chalcopyrite copper indium diselenide in I4̄2d, tetragonal was studied in HSE06, where its shear modulus (isotropic average) equals 23.7 GPa, its E_iso equals 62.4 GPa, its effective isotropic Poisson ratio equals 0.318, its C11 equals 75.1 GPa, its C12 equals 47.0 GPa and its C13 equals 47.9 GPa. Experiment gives it a shear modulus of 21.81 GPa (polycrystal, 295 K, from pulse-echo speeds of sound), a Young's modulus of 68.8 GPa (chalcopyrite, ultrasound) and a Poisson's ratio of 0.35 (polycrystal, 295 K, from pulse-echo speeds of sound).